ScZrCoSi2 [C2/m]
functional: r2SCAN meta-GGA
formation energy: -0.86 eV/atom

Sm2Ru5Ga9 [I4/mmm]
functional: r2SCAN meta-GGA
formation energy: -0.56 eV/atom

Mg2PN3 [Cmc21]
functional: r2SCAN+rVV10
formation energy: -1.18 eV/atom

Rh7ReSe36Cl24 [P1]
functional: r2SCAN+rVV10
formation energy: -0.46 eV/atom

CdAl4P4Se [Cm]
functional: r2SCAN+rVV10
formation energy: -0.70 eV/atom

Pd2Au3 [Cmcm]
functional: r2SCAN meta-GGA
formation energy: -0.10 eV/atom

BiNiO3 [P2_1/c]
functional: r2SCAN meta-GGA
formation energy: -1.14 eV/atom

Tl2Cu2SnS4 [Ibam]
functional: DFT (PBEsol)
formation energy: -0.31 eV/atom

Bi7CoSb24Se48 [P1]
functional: r2SCAN+rVV10
formation energy: -0.28 eV/atom

NaCl-type GaTe
functional: r2SCAN+rVV10
formation energy: -0.23 eV/atom
observed: GaTe (C2/m): formation enthalpy -78.8 kJ/mol (298 K, calorimetry)

B31 NiSi
functional: DFT (PBEsol)
formation energy: -0.59 eV/atom
observed: formation enthalpy -20.5 kcal/mol (298 K, listed as formation energy)

Na2Ti6O13 [C2/m]
functional: HSE06 hybrid DFT
formation energy: -3.04 eV/atom
observed: formation enthalpy -6320 kJ/mol, or -3.12 eV/atom (powder, 298.15 K, hydrofluoric acid solution calorimetry)

ZnTeO4 [P2/c]
functional: r2SCAN meta-GGA
formation energy: -1.27 eV/atom

V2P3O10 [P21/m]
functional: r2SCAN+U
formation energy: -2.49 eV/atom

Li4Ni2Fe5O12 [P2_1]
functional: r2SCANh
formation energy: -1.82 eV/atom

Ti3RuO8 [Immm]
functional: r2SCAN meta-GGA
formation energy: -2.75 eV/atom

CdIn4As4Se [R3m]
functional: r2SCANh
formation energy: -0.49 eV/atom

La2NiPt [Amm2]
functional: r2SCAN meta-GGA
formation energy: -0.76 eV/atom

AuScW2O8 [P2/c]
functional: r2SCAN meta-GGA
formation energy: -2.24 eV/atom

ScIn2 [Cmmm]
functional: r2SCAN+rVV10
formation energy: -0.49 eV/atom

Ti3Zn3O [Fd-3m]
functional: r2SCAN+rVV10
formation energy: -1.06 eV/atom

LiAl7Ti8N16 [P-1]
functional: r2SCAN meta-GGA
formation energy: -1.57 eV/atom

Ca8In16O31S [R3m]
functional: r2SCANh
formation energy: -2.21 eV/atom

GdSb [Fm-3m]
functional: r2SCAN+rVV10
formation energy: -1.35 eV/atom
observed: formation enthalpy -240.1 kJ/mol (powder, 300 K, calorimetry)